| Compound | Symmetry | Case | Theory | Remark | Result | experiment |
|---|---|---|---|---|---|---|
| BeCd4S5 | I-4 | P on the S site (next to 4 Cd), site fraction 1/15 | DFT (PBEsol) | doubtful: the moment doesn't fit the electron count, so bands are partly filled on this k-mesh | total magnetic moment per cell 0.851 Bohr magnetons; largest local magnetic moment (spin contribution) 0.184 Bohr magnetons | - |
| MgYAl4 | Immm | - | r²SCAN+rVV10 | - | cell volume per atom 19.7 A^3/atom | - |
| V3Se4(010) surface | C2/m | 8.3 Å thin film | DFT (PBEsol) | not the ground state; doubtful | E_vac − E_F 4.78 eV | - |
| Sc2Mn3Zn3Cd | Cm | - | HISS | - | density of states N(E) averaged over approximately E_F ± 0.4 eV 0.382 states/eV per atom | - |
| YPo | Fm-3m | - | optB86b-vdW | - | calculated band-gap energy 0.00 eV | - |
| ordered SnSi2.5Ge0.5C3 | Cm | Ga on the Si site (site 2 of 5), doped with 20% gallium | DFT (r2SCAN) | - | density of states N(E) averaged over approximately E_F ± 0.4 eV 0.151 states/eV per atom | - |
| Pd7Au6Sn3 | P4/mmm | neutral Sn vacancy (next to 12 Pd), 32-atom cell, from the pure elements | r²SCAN+SOC | doubtful: it includes the strain energy of another functional's geometry | defect formation energy 2.72 eV | - |
| NiCu2Sn4(010) surface | C2/m | 10.3 Å thin film | TM | - | density of states N(E) averaged over approximately E_F ± 0.2 eV 0.410 states/eV per atom | - |
| YBiV2O8 | I-4m2 | - | hybrid DFT (HSE06) | - | calculated smallest valence-to-conduction band gap at the same k-point 4.511 eV | Bi0.5Y0.5VO4 (alloy, I41/amd): band gap = 2.7 eV (diffuse reflectance onset) |
| MnPt2Ag | P2/m | Cu substituting for Pt, 1 in 16 | DFT (r2SCAN) | - | ΔE_sub 0.57 eV | - |
| Rb3CoH6(110) surface | Fm-3m | 11.9 Å thin film | hybrid DFT (HSE06) | - | calculated smallest valence-to-conduction band gap at the same k-point 2.866 eV | - |
| IrRhCo2 | I-4m2 | Ni on the Rh site, site fraction 1/9 | DFT (PBEsol) | - | ΔE_sub 0.15 eV | - |
| scheelite-type calcium tungsten oxide | - | Fe on the W site, doped with 25% iron | PBEsol+SOC | - | total magnetic moment per cell 1.999 Bohr magnetons; largest local magnetic moment (spin contribution) 1.235 Bohr magnetons; max. abs. orbital moment on a single atom 0.022 Bohr magnetons | - |
| ZrO2 | - | (001) film, about 8 Å thick, with S for the outermost O | PBE0@PBE | - | calculated smallest valence-to-conduction band gap at the same k-point 3.865 eV | - |
| FeAgO4 | I4_1/a | - | PBEsol+DMFT | - | largest paramagnetic-state d-shell local moment at long times 0.461 Bohr magnetons; maximum instantaneous local moment of a d shell 1.836 Bohr magnetons; QP mass enhancement 1.312 | - |
| wolframite-type magnesium molybdate | P2/c | Ag on the Mo site, site fraction 1/4 | hybrid DFT (HSE06) | - | calculated max. energy gap near E_F 1.127 eV; calculated ε(lowest unoccupied) − ε(highest occupied) 0.656 eV; total magnetic moment per cell 1 Bohr magnetons; largest local magnetic moment (spin contribution) 0.541 Bohr magnetons | MgMoO4 (C2/m): optical gap = 4.97 eV (the energy at which the edge's Urbach tails converge, from 100 to 500 K, by optical absorption, on a single crystal) |
| ordered Sn0.5Si0.25Ge0.25O2 | C2 | neutral Sn self-interstitial, calculated in a cell of 24 atoms | DFT (r2SCAN) | - | largest displacement of a host atom 0.763 angstrom | - |
| Nb6TaMo4Ti | Immm | - | DFT (r2SCAN) | - | cell volume per atom 17.0 A^3/atom | - |
| WPt6Ni | P4/mmm | neutral missing W atom, 32-atom supercell, elemental reference states | hybrid DFT (HSE06) | doubtful: it includes the strain energy of another functional's geometry | defect formation energy 1.84 eV | - |
| ScSbSe3 | P2_1/m | sheet, number of layers: 1 | HISS | - | calculated smallest valence-to-conduction band gap at the same k-point 1.948 eV | - |
| Fe2MnSnN | P4/mmm | - | LDA+SOC | doubtful | density of states N(E) averaged over approximately E_F ± 0.4 eV 1.274 states/eV per atom | - |
| Ta3NbW5 | Imm2 | - | DFT (r2SCAN) | - | density of states N(E) averaged over approximately E_F ± 0.4 eV 0.652 states/eV per atom; mixing enthalpy with respect to I4/mmm Nb4W5 and I4/mmm Ta4W5 0.595 meV atom⁻¹ | - |
| VGe2 (vanadium digermanide) | I4/mmm | (100)-oriented surface, 4.9 Å thin film | DFT (r2SCAN) | - | calculated band-gap energy 0.00 eV | - |
| Ti3Ru2Sn3 | P-62m | neutral Sn antisite on the Ru site, calculated in a cell of 24 atoms | DFT (r2SCAN) | - | density of states N(E) averaged over approximately E_F ± 0.4 eV 0.600 states/eV per atom | - |